DFT results

Crystal	Symmetry	System	measured	Method	Remark	Result
PtGa(20-21) slab	P6_3/mmc	-	-	r2SCAN meta-GGA	-	work function 4.50 eV
CuMgF6	P-1	-	-	r2SCAN+rVV10	-	shear modulus 33 GPa; Young's modulus 82 GPa
Zr5Bi3O	P6_3/mcm	-	-	r2SCAN meta-GGA	-	energy of formation -0.89 eV/atom
Sc5Th2Zr3C2N8(100) slab	Cm	-	-	r2SCAN meta-GGA	-	surface energy 0.70 J/m2
scandium borate (ScBO3)	C2/c	-	ScBO3 (R-3c): bulk modulus 166 GPa (synchrotron powder XRD in a diamond anvil cell at room temperature)	r2SCAN meta-GGA	-	bulk modulus 140 GPa
Ba3Cu2O5	Immm	-	-	r2SCAN meta-GGA	-	energy of formation -2.03 eV/atom
Mo4SiB2	Cmmm	(010) surface	-	RPBE	-	adsorption energy of O by RPBE -0.56 eV
half-Heusler HfIrSb	F-43m	(110) surface	-	r2SCAN+rVV10	-	semilocal electron affinity 3.05 eV; semilocal ionisation energy 4.47 eV
rocksalt magnesium sulfide	Fm-3m	-	-	TDDFT on the F centre (PBE0, in an embedded cluster)	-	mean energy of the F centre's absorption band by TDDFT 3.28 eV; photon energy of the lowest part of the F centre's band by TDDFT 3.28 eV; splitting of the F centre's band by TDDFT 0.00 eV
LiMnTa2O6	R3	-	-	r2SCAN meta-GGA	-	net moment 0.40 μB/atom
V3OsBe8	P3m1	-	-	r2SCAN meta-GGA	-	energy of formation -0.39 eV/atom
Zn4In8Se15S	R3m	-	-	r2SCAN meta-GGA	-	shear modulus 26 GPa; Young's modulus 68 GPa
Ta4BC3	Pm-3m	-	-	r2SCAN meta-GGA	-	net moment 0.00 μB/atom
cadmium tin nitride (CdSnN2)	R-3m	-	-	r2SCAN+rVV10	-	volume 14.8 Å³/atom
Na2Si6O13	Aea2	-	-	r2SCAN meta-GGA	-	density 2.35 g/cm³; energy above competing phases 7 meV/atom; cohesive energy 6.08 eV/atom
sodium bismuth sulfide (NaBiS2)	C2/c	(22-3) surface	-	r2SCAN meta-GGA	-	surface energy 0.31 J/m2
PrRu2Si2	Fddd	-	-	r2SCAN meta-GGA	-	energy of the cheapest swap of two unlike atoms 3.46 eV
Bi3HfTiTa11O36	P1	-	-	r2SCANh	-	calculated band gap 3.86 eV
VRu3	P6_3/mmc	-	-	r2SCAN meta-GGA	-	energy of formation -0.12 eV/atom
RhIrGe2	Pmn2_1	-	-	revTPSS	-	energy of formation -0.47 eV/atom
lithium barium fluoride (LiBaF3)	Pm-3m	-	optical gap 10.08 eV (single crystal, VUV absorption edge)	HSE06 hybrid DFT	-	calculated least direct gap 8.75 eV
V17S32	R3m	-	-	r2SCAN meta-GGA	-	largest atomic moment 2.00 μB; magnetisation 0.12 T; lead of parallel spins over the best other order -5 meV per magnetic atom
thorium monoxide (ThO)	Fm-3m	-	-	r2SCAN+rVV10, for its lowest face	-	surface energy 1.45 J/m²; work function 3.48 eV
BaY5O8	Pmn2_1	-	-	r2SCAN meta-GGA	the magnetic order is undecided	largest atomic moment 0.10 μB; magnetisation 0.06 T; size of the spin polarisation at Fermi level 32 %
LaBiO	P4/nmm	-	-	r2SCAN+rVV10	-	energy above competing phases 32 meV/atom; states at Fermi level 0.15 per eV per atom
In3GeO6(110) slab	Cmc2_1	-	-	r2SCAN meta-GGA	on (110), next to In and O	barrier to splitting adsorbed H2 in r2SCAN 0.74 eV; barrier to splitting gaseous H2 in r2SCAN 0.68 eV; transition-state energy for splitting H2 in r2SCAN 0.68 eV
ordered Ga0.25Al0.75Sb(210) slab	Pmn2_1	-	-	r2SCAN+rVV10	-	surface energy 0.65 J/m2
La8CuTe7	Fm-3m	-	-	r2SCAN+rVV10	-	bulk modulus 58 GPa
LaCu3Al2	Cmmm	-	-	r2SCAN meta-GGA	-	density 6.30 g/cm³; energy above competing phases -6 meV/atom; cohesive energy 4.20 eV/atom; states at Fermi level 0.42 per eV per atom
MnIn23As8Se23Br	Cm	(112) surface	-	r2SCAN+rVV10	perhaps lowered by a distortion	surface energy 0.67 J/m2
AuGaTe2	I-42d	-	-	HSE06 with spin-orbit coupling	-	narrowing of HSE06's band gap by spin-orbit coupling 0.24 eV
CaBe2N2	P4/mbm	-	-	r2SCAN meta-GGA	-	energy of formation -1.25 eV/atom